DFT results

MoWS4, two-dimensional structure, ε_biax = -0.5% in plane
functional: GFN1-xTB (tight binding)
calculated smallest direct gap: 1.795 eV

RuTiTe (F-43m), lattice fixed to that of TiFeTe
functional: GW (G0W0 from PBE)
calculated smallest direct gap: 2.058 eV

α-Ga2O3, [11-20] axis strained by +2.4%, remaining dimensions unchanged
functional: HSE06@PBE
calculated smallest direct gap: 4.246 eV
experiment: unstrained Ga2O3 (α (corundum), R-3c): smallest direct gap = 5.3 eV

LaAs (F-43m)
functional: HSE06+D3(BJ)+SOC
calculated smallest direct gap: 2.017 eV

GeSi7 (Pm)
functional: PBE0@PBE
calculated smallest direct gap: 1.856 eV

Zn3CdO4 (P-4m2)
functional: GW (G0W0 from PBEsol)
calculated smallest direct gap: 1.023 eV
experiment: Zn3CdO4 (alloy, P63mc): band gap = 2.46 eV (film, near-band-edge luminescence)

MgSrSe2 (R-3m), under biaxial strain of +1.5% in the (0001) plane, other dimensions fixed
functional: HSE06@PBE
calculated smallest direct gap: 3.088 eV

YInAl2N4 (Pmmm)
functional: AM05
calculated smallest direct gap: 1.184 eV

Zn2SeTe (P3m1), +3% uniaxial strain along [0001], other dimensions held
functional: HSE06@PBE
calculated smallest direct gap: 1.069 eV
experiment: unstrained ZnSe0.5Te0.5 (alloy, F-43m): band gap = 2.12 eV

In7Te10 (R32), +2.4% biaxial strain in the (11-20) plane
functional: PBEsol
calculated smallest direct gap: 0.897 eV

wurtzite GaP (P63mc)
functional: GW (G0W0 from PBE)
calculated smallest direct gap: 2.142 eV
experiment: GaP (P63mc): band gap = 2.19 eV (nanostructure, film, 10 K, photoluminescence excitation)

TaLaSr2O6 (Pmm2)
functional: r2SCAN
calculated smallest direct gap: 3.153 eV